As measured, TlBr (Pm-3m) has a longitudinal speed of sound of 2.139 km/s (CsCl type, single crystal, 300 K, Hill average of single-crystal constants, ultrasonic pulse), a transverse speed of sound of 1.096 km/s (CsCl type, single crystal, 298 K, Hill average of single-crystal constants, ultrasonic pulse) and a Debye temperature of 115 K. CsCl-type TlBr in Pm-3m was studied in vdW-DF2, where its v_L equals 2.15 km/s, its shear-wave speed equals 1.06 km/s and its θ_D equals 107 K.

In the lab, KLuW2O8 (C2/c) shows a Debye temperature of 303 K (calorimetric, T^3 term of the low-temperature heat capacity). Within vdW-DF3-opt2, monoclinic KLuW is found to have a v_L of 4.54 km/s, a shear-wave speed of 2.29 km/s and a θ_D of 319 K.

In experiments on Na (Im-3m), the longitudinal speed of sound is 3310 m/s (bcc), the transverse speed of sound is 1620 m/s and the Debye temperature is 158 K (low temperature limit). body-centered cubic sodium was studied in r2SCAN+D4, where its v_L equals 3.39 km/s, its shear-wave speed equals 1.70 km/s and its θ_D equals 157 K.

In experiments on TlGaTe2 (I4/mcm), the Debye temperature is 155 K (TlSe type). tetragonal thallium gallium telluride in I4/mcm was studied in rev-vdW-DF2, where its v_L equals 2.56 km/s, its shear-wave speed equals 1.46 km/s and its θ_D equals 153 K.

cubic LaTi2Al20 in Fd-3m was studied in rev-vdW-DF2, where its v_L equals 7.17 km/s, its shear-wave speed equals 4.36 km/s and its θ_D equals 554 K.

Experimentally, La2O2(SO4) (C2/c) has a Debye temperature of 360 K (powder, calorimetric, common value for Y, La, Eu compounds, ±50 K). Within RPBE, monoclinic lanthanum oxysulfate in C2/c is found to have a v_L of 4.99 km/s, a shear-wave speed of 2.45 km/s and a θ_D of 333 K.

When Rh (Fm-3m) is measured, the longitudinal speed of sound is 6190 m/s (fcc, 293 K), the transverse speed of sound is 3470 m/s and the Debye temperature is 480 K (0 K). metallic rhodium was studied in DFT (PBE), where its v_L equals 6.16 km/s, its shear-wave speed equals 3.54 km/s and its θ_D equals 483 K.

Experimentally, LaV2Al20 (Fd-3m) has a Debye temperature of 430 K (CeCr2Al20-type cubic, powder, calorimetric, heat capacity). LaV2Al20 in Fd-3m was studied in vdW-DF-cx, where its v_L equals 7.19 km/s, its shear-wave speed equals 4.28 km/s and its θ_D equals 552 K.

When Ca3Al2Si3O12 (Ia-3d) is measured, the longitudinal speed of sound is 9.33 km/s (from the bulk and shear moduli), the transverse speed of sound is 5.498 km/s (295 K, Voigt-Reuss-Hill average of measured elastic constants) and the Debye temperature is 824 K (grossular garnet, 300 K). Ca3Al2Si3O12 in Ia-3d was studied in DFT (PBEsol), where its v_L equals 9.09 km/s, its shear-wave speed equals 5.30 km/s and its θ_D equals 803 K.

Measurements on BaFe2Se3 (Pnma) find a Debye temperature of 205 K (orthorhombic, double chains of edge-sharing FeSe4 tetrahedra, single crystal, calorimetric, heat capacity). Within PBE+D3, orthorhombic BaFe2Se3 in Pnma is found to have a v_L of 3.39 km/s, a shear-wave speed of 1.88 km/s and a θ_D of 215 K.

When Ag (Fm-3m) is measured, the longitudinal speed of sound is 3.607 km/s (0.99 fine), the transverse speed of sound is 1.6 km/s (isotropic) and the Debye temperature is 215 K (fcc). Within revPBE+D3, Ag in Fm-3m is found to have a v_L of 3.96 km/s, a shear-wave speed of 1.91 km/s and a θ_D of 247 K.

1T-hafnium ditelluride in P-3m1 was studied in r2SCAN+D4, where its v_L equals 2.55 km/s, its shear-wave speed equals 1.57 km/s and its θ_D equals 154 K.

Experimentally, CuInS2 (I-42d) has a Debye temperature of 273 K (chalcopyrite, low-temperature limit, T to 0 K). chalcopyrite copper indium sulfide in I-42d was studied in optB86b-vdW, where its v_L equals 4.65 km/s, its shear-wave speed equals 2.27 km/s and its θ_D equals 270 K.

Experiment gives RbC8 (Fddd) a Debye temperature of 361.9 K (calorimetric, low-temperature calorimetry). rubidium-intercalated graphite (RbC8) was studied in optB86b-vdW, where its v_L equals 8.81 km/s, its shear-wave speed equals 5.28 km/s and its θ_D equals 350 K.

Experiment gives Ca (Fm-3m) a longitudinal speed of sound of 4180 m/s, or 4.18 km/s (α (Cu type, fcc)), a transverse speed of sound of 2210 m/s (α (Cu type, fcc)) and a Debye temperature of 230 K (fcc). fcc calcium was studied in r2SCAN meta-GGA, where its v_L equals 4.39 km/s, its shear-wave speed equals 2.41 km/s and its θ_D equals 219 K.

In experiments on CuZn (Pm-3m), the Debye temperature is 299 K. Within r2SCAN+rVV10, β-brass (CuZn) in Pm-3m is found to have a v_L of 4.77 km/s, a shear-wave speed of 2.20 km/s and a θ_D of 287 K.